Simulation summary

| Formula | Symmetry | Case | Functional | Remark | Result | observed |
|---|---|---|---|---|---|---|
| NbOs3 | Pm-3m, cubic | - | HSE06 hybrid DFT | - | volume 14.7 Å³ per atom | - |
| PbSi3 | P-4m2 | - | DFT (PBEsol) | - | volume 24.1 Å³ per atom | - |
| Ba2BiVN4 | P4mm, tetragonal | - | r2SCAN meta-GGA | doubtful | energy of formation -0.56 eV per atom | - |
| Rh6NiPt | Cmmm, orthorhombic | - | HSE03 | - | calculated band gap 0.00 eV | - |
| CsRb3P2F10 | Pmm2, orthorhombic | - | DFT-LDA | - | energy of formation -2.70 eV per atom | - |
| SmRhP | I41md, tetragonal | - | PET-OMat-S (machine-learned potential) | - | shear modulus (Hill average) 34.46 GPa; Young's modulus (Hill average) 94.83 GPa; elastic constant C11 155.6 GPa; elastic constant C12 95.52 GPa; elastic constant C13 118.2 GPa; elastic constant C33 197.9 GPa | - |
| BaOsN3 | Pmc21 | - | mBEEF | - | calculated band gap 0.00 eV | - |
| Ca2Ge4Se3S3 | P2/m, monoclinic | - | SevenNet-l3i5 (machine-learned potential) | - | shear modulus (Hill average) 27.71 GPa; Young's modulus (Hill average) 68.78 GPa; Poisson's ratio (Hill average) 0.241; longitudinal speed of sound in a polycrystal 4.411 km/s; transverse speed of sound in a polycrystal 2.577 km/s; elastic Debye temperature 297.7 K | - |
| ScNi2Al5 | Immm | - | DFT (PBEsol) | - | volume 15.4 Å³ per atom | - |
| Ga2STe2 | Imm2, orthorhombic | - | DFT (PBEsol) | - | mean electron mass 0.29 electron masses | - |
| In4P2BiSb | Pmm2, orthorhombic | -1.5% strain along [100], no Poisson relaxation | r2SCAN meta-GGA | - | energy relative to the unstrained cell 2.061 meV/atom; uniaxial stress, positive in tension -1.416 GPa | - |
| YAgAl | P-62m, hexagonal | - | BLYP | - | density of states within about 0.2 eV of the Fermi level 0.654 states/eV per atom | - |
| ilmenite-type ZnGeO3 | R-3 | -1.5% biaxial strain in the (11-20) plane | rigid-ion Morse (force field) | - | energy relative to the unstrained cell 5.288 meV/atom; mean in-plane stress, positive in tension -5.989 GPa | - |
| ZrTiGeSi3 | C2, monoclinic | - | r2SCAN meta-GGA | - | shortest distance from Ge to its first shell of neighbours 2.606 Å; longest distance from Ge to its first shell of neighbours 3.360 Å | - |
| Pb5CdSeTe5 | P3m1, trigonal | - | DFT (PBEsol) | - | hole mass (harmonic mean over directions) 0.186 m_e | - |
| C14H12Cl6Si2 | P-1 | - | rVV10 | doubtful: the cell isn't fully relaxed | mean electron mass 2.32 electron masses | - |
| NiAg2Mn2O6 | R3, rhombohedral | 4 GPa | HSE06 hybrid DFT | - | net moment 0.18 μB per atom | - |
| MoAu5 | P-62m | - | MS-B86bl | - | net moment 0.16 μB per atom | - |
| C12H12Br4CuN2 | P-1, triclinic | - | r²SCAN+D3(BJ) | doubtful: a missing or small moment may come from starting with too little spin, or none | density of states within about 0.4 eV of the Fermi level 0.087 states/eV per atom | - |
| MoCl6 | P-31m, trigonal | 0.5 GPa | mBJ | - | mean electron mass 1.62 electron masses | - |
| zinc blende WC | - | - | rSCAN | - | density of states within about 0.2 eV of the Fermi level 0.525 states/eV per atom; mean Fermi velocity 4.432 10⁵ m/s; energy relative to the P4/nmm structure 239.5 meV/atom | - |
| B19 TiPt | Pmma, orthorhombic | under biaxial strain of +1% in the (100) plane | PET-MAD-S 1.6 (machine-learned potential) | - | volume 15.6 Å³ per atom | unstrained TiPt (Pm-3m): volume 16.26 Å³/atom (diffraction) |
| K5CuAs2 | R-3m | - | DFT (PBEsol) | - | mean electron mass 0.20 electron masses | - |
| InTe | - | sheet, on the lattice of InSe | HSE06@PBE | - | ionization potential 5.24 eV | - |